{"formula": "CrZr2NbN4", "sg": "I-4m2, no. 119", "case": "ferromagnetic (001) planes stacked antiferromagnetically", "xc": "OFR2", "magnetic moment per atom [μB per atom]": 0.0}
{"formula": "FeMnPtPd2Ni3", "sg": "Pm, no. 6", "case": "pressurized to 4.5 GPa", "xc": "DFT-r2SCAN", "magnetic moment per atom [μB per atom]": 1.2}
{"formula": "NbMoRuCo", "sg": "F-43m", "case": "+1.2% uniaxial strain along [111]", "xc": "AM05", "magnetic moment per atom [μB per atom]": 0.1}
{"formula": "Sn2NiF6", "sg": "P-3, no. 147", "case": "ferromagnetic (10-10) planes stacked antiferromagnetically", "xc": "DFT-HSE06", "magnetic moment per atom [μB per atom]": 0.0}
{"formula": "CeFe2Zn3", "sg": "P6/mmm", "xc": "DFT-PBEsol", "remark": "doubtful", "magnetic moment per atom [μB per atom]": 0.0}
{"formula": "VCu3", "sg": "P63/mmc, no. 194", "xc": "LDA (VWN)", "remark": "not the ground state", "magnetic moment per atom [μB per atom]": 0.4}
{"formula": "Ti2VSSe5", "sg": "P3m1, no. 156", "case": "[11-20]–[1-100] shear strain: +3%", "xc": "HSE06+D3(BJ)", "magnetic moment per atom [μB per atom]": 0.1}
{"formula": "Cu2MnSiS3Se", "sg": "Cm", "case": "at 2.5 GPa", "xc": "DFT-r2SCAN", "magnetic moment per atom [μB per atom]": 0.6}
{"formula": "InCr4NiSe8", "sg": "F-43m, no. 216", "xc": "HSE12", "remark": "doubtful", "magnetic moment per atom [μB per atom]": 0.8}
{"formula": "Mn3P", "sg": "I-4", "xc": "DFT-HSE06", "magnetic moment per atom [μB per atom]": 2.3}
{"formula": "Nb2MnRu3", "sg": "P4/mmm, no. 123", "xc": "WC", "remark": "not the ground state", "magnetic moment per atom [μB per atom]": 0.7}
{"formula": "CrSb2", "sg": "Pnn2", "case": "+2% uniaxial strain along [100], other dimensions held", "experiment": "unstrained CrSb2 (I4/mcm): saturation moment per atom 0.4 μB (saturation moment)", "xc": "DFT (LDA)", "magnetic moment per atom [μB per atom]": 0.0}
{"formula": "Nb2WReS8", "sg": "Pmm2, no. 25", "case": "lattice parameters set to Nb2WReSe8 values", "xc": "r2SCAN+rVV10", "remark": "doubtful: two programs disagree under rVV10", "magnetic moment per atom [μB per atom]": 0.1}
{"formula": "Cr2ZrTiN4", "sg": "C2/m, no. 12", "case": "spiral magnetic structure, 120° turn angle", "xc": "DFT-PBEsol", "magnetic moment per atom [μB per atom]": 0.0}
{"formula": "MnGeF6", "sg": "P-1, no. 2", "xc": "PBEsol+U", "magnetic moment per atom [μB per atom]": 0.0}
{"formula": "Gd2NiAl4Si2", "sg": "I4/mmm, no. 139", "xc": "PBEsol+SOC", "magnetic moment per atom [μB per atom]": 1.5}
{"formula": "C4H12Br4FeP", "sg": "F-43m, no. 216", "xc": "HISS", "magnetic moment per atom [μB per atom]": 0.2}
{"formula": "MnNi5", "sg": "P-62m, no. 189", "case": "ε_biax = -2.25% in the (0001) plane", "xc": "DFT-r2SCAN", "magnetic moment per atom [μB per atom]": 1.1}
{"formula": "RhCo6Pt", "sg": "P-6m2, no. 187", "xc": "DFT (LDA)", "magnetic moment per atom [μB per atom]": 1.4}
{"formula": "C16H24Br4CuN2", "sg": "C2", "case": "on the lattice of C16H24Cl4CuN2", "xc": "N12", "magnetic moment per atom [μB per atom]": 0.0}
{"formula": "UAg2", "sg": "Cmcm, no. 63", "xc": "rVV10", "magnetic moment per atom [μB per atom]": 1.0}
{"formula": "Rb2FeF5", "sg": "P4/mmm", "xc": "DFT (LDA)", "magnetic moment per atom [μB per atom]": 0.0}
{"formula": "FePt2Ni", "sg": "Pmmm, no. 47", "xc": "DFT-HSE06", "magnetic moment per atom [μB per atom]": 1.3}
{"formula": "Sn2CrTe2F2", "sg": "P-4m2", "case": "+4.5% biaxial strain in the (001) plane, other dimensions held", "xc": "DFT-PBEsol", "remark": "not the ground state", "magnetic moment per atom [μB per atom]": 0.0}